Formula & Symmetry & System & Functional & Remark & Result & measured \\
\hline
La4HfZr2O12 & #148 & under uniaxial strain of -1% in the [11-20] direction & DFT-PBEsol & - & average strain perpendicular to the loading direction 0.349 % & - \\
Mo2S3Se & - & sheet & PBE0@PBE & doubtful & CBM depth below vacuum 3.1 eV & - \\
TiTaRu2 & #225 & under 6 GPa & revPBE & - & lowest ω_opt(Γ) (< 0 if imaginary) 171.4 cm-1 & - \\
SiC & #8 & under uniaxial strain of +1.6% in the [010] direction & GFN1-xTB (tight binding) & - & cell volume per atom 12 Å³/atom & unstrained SiC (24-layer polytype, R3m): volume 10.37 Å³/atom (diffraction) \\
SnWO5 & #6 & under uniaxial strain of +2.4% in the [001] direction & DFT (r2SCAN) & doubtful & electron effective mass m* 0.43 m₀ & - \\
SiGe & #119 & - & DFT-PBEsol & - & enthalpy of formation 0.0 eV per atom & - \\
TiNbCo4Al2 & #25 & under uniaxial strain of +2% in the [001] direction & DFT (r2SCAN) & - & density of states N(E) averaged over approximately E_F ± 0.2 eV 0.871 states/eV per atom & - \\
Li3Pb & #225 & using the Li3Ge cell parameters & DFT-PBEsol & - & bulk modulus K 60 GPa & - \\
Pb2HfTiO6 & #99 & under uniaxial strain of -0.5% in the [001] direction & MACE-MPA-0+D3(BJ) (machine-learned potential) & - & cell volume per atom 14 Å³/atom & - \\
Bi2GaAlO6 & #187 & - & DFT-PBEsol & - & hole eff. mass (directional harmonic avg.) 1.234 m₀ & - \\
TaSTe & #187 & using the ReSTe cell parameters & DFT (LDA) & - & density of states N(E) averaged over approximately E_F ± 0.2 eV 0.923 states/eV per atom & - \\
hexagonal FeTe & #194 & Pnma starting geometry & DFT-PBEsol & - & cell volume per atom 17 Å³/atom & volume 17.67 Å³/atom (diffraction) \\